Compound  Symmetry  Case  Functional  Result  observed
tetragonal Pt$_2$ThSe$_4$  P4$_2$/mmc, no. 131  -  r2SCAN  elastic shear modulus 20 GPa; Young's modulus of elasticity 54 GPa  -
CsScBr4  Pnma  -  HSE06  calculated band gap 5.34 eV  -
AgO  C2/m  -  r2SCAN  mean atomic volume 13.3 Å³/atom  AgO (C2/c): volume = 13.33 Å³/atom (diffraction)
tetragonal RbPd$_2$P$_2$  P4/mmm, no. 123  -  r2SCAN  net spin moment 0.00 μB/atom  -
kesterite Ag$_2$FeSnS$_4$  -  -  Meep, on r²SCAN with the gap of HSE06  wire-grid PER at 193 nm 37.3 dB; transmission of the wire grid at 193 nm 24 %  -
orthorhombic K$_2$ZnTe$_2$  Ibam, no. 72  -  r²SCAN+rVV10  mean atomic volume 34.7 Å³/atom  -
IrSiSe  P21/c  carriers: holes  HSE06 with spin-orbit coupling where it matters, averaged at 300 K, over all directions  avg. m$_h$* at the HSE06 level 0.50 m_e  -
tetragonal Zn$_2$PI  I-42d, no. 122  (101) surface plane  r²SCAN+rVV10  surface energy per unit area 0.48 J m-2  -
monoclinic Zn$_5$Ga$_{16}$O$_2$N$_{18}$  Cm, no. 8  -  r2SCAN  E$_{form}$ -0.60 eV per atom  -
triclinic Hf$_3$ZrO$_8$  P1, no. 1  -  r2SCAN  mean atomic volume 11.2 Å³/atom  -
rock-salt tin arsenide  Fm-3m, no. 225  -  linear response in r²SCAN  dimensionless e-ph coupling constant 0.55  electron–phonon coupling constant = 0.66 (single crystal, by McMillan's formula, inverted McMillan equation from Tc and calorimetric Debye temperature)
orthorhombic MgMnS$_2$  Pmn2$_1$, no. 31  -  r²SCAN+rVV10, with HSE06's ε∞  highest Γ-point phonon frequency including LO–TO splitting 428 cm^-1  -